Calculations on TiNb2O7 in #8 with r²SCAN shifted to the HSE06 gap yield a long-wavelength refractive index of 2.20, an ε∞ of 4.86, an index of refraction at 589 nm of 2.29, a birefringence Δn at long wavelengths of 0.079, a birefringence value (Δn) at λ = 589 nm of 0.090 and a νd of 20. Measurements on TiNb2O7 (alloy, C2/m) find a refractive index of 2.37 (at 589 nm, spectroscopic ellipsometry).

Calculations on alpha-(UO2)2(C2O4)(OH)2·2H2O with r²SCAN+rVV10 yield a calculated minimum direct energy gap of 2.49 eV and a calculated energy gap including spin-orbit interaction of 2.27 eV.

Calculations on Cu2P3O10 in #11 with DFT (r2SCAN) yield a mean atomic volume of 11.2 Å3/atom.

Calculations on Ba3Mn2ScO9 in P-3m1 with r²SCAN+U yield a wavelength of the reflectance dip of 430 nm and a R_min at the reflectivity dip of 16 %.